DFT results

r2SCAN+rVV10 gives ordered BaTe₀.₅S₀.₅ (No. 194) a cell volume per atom of 38 Å3/atom.
DFT-r2SCAN predicts that CrNi2Ru (Pmmn) has a cell volume per atom of 12 Å3/atom.
r2SCAN+rVV10 predicts that C₁₀H₁₃N₂O₇Re (No. 2) has a cell volume per atom of 9 Å3/atom.
DFT-r2SCAN predicts that the silver gold telluride AgAuTe (No. 216) has a cell volume per atom of 24 Å3/atom.
DFT-r2SCAN predicts that the La-Ni-Ga compound La₂Ni₂Ga₃ (No. 12) has a cell volume per atom of 19 Å3/atom.
DFT-r2SCAN gives the Y-Co-Cu compound Y₂CoCu (No. 38) a cell volume per atom of 21 Å3/atom.
DFT-r2SCAN predicts that the strontium ruthenium rhodium boride SrRuRhB₂ (No. 119) has a cell volume per atom of 17 Å3/atom.
DFT-r2SCAN predicts that the lithium technetium nitride Li₅TcN₄ (No. 59) has a cell volume per atom of 11 Å3/atom.
r2SCAN+rVV10 gives Ba₂GeSb₂ (No. 14) a cell volume per atom of 36 Å3/atom.
DFT-r2SCAN predicts that the Ba-Mg-Pt compound Ba₃Mg₇Pt₄ (No. 12) has a cell volume per atom of 24 Å3/atom.
DFT-r2SCAN gives La2ZnAs4 (I-4m2) a cell volume per atom of 24 Å3/atom.
In experiments on BeNaB3O6 (Pna21), the volume is 10.85 Å³/atom (293 K, diffraction). DFT-r2SCAN gives BeNaB₃O₆ (No. 33) a cell volume per atom of 11 Å3/atom.
DFT-r2SCAN gives the La-Mg-Pt compound LaMgPt (No. 62) a cell volume per atom of 23 Å3/atom.
DFT-r2SCAN gives the Y-Co-In compound Y₄Co₃In₁₆ (No. 123) a cell volume per atom of 22 Å3/atom.
DFT-r2SCAN gives the gold oxide Au₃O₄ (No. 14) a cell volume per atom of 14 Å3/atom.
DFT-r2SCAN predicts that Zr2Ni2SnSb (I-42d) has a cell volume per atom of 19 Å3/atom.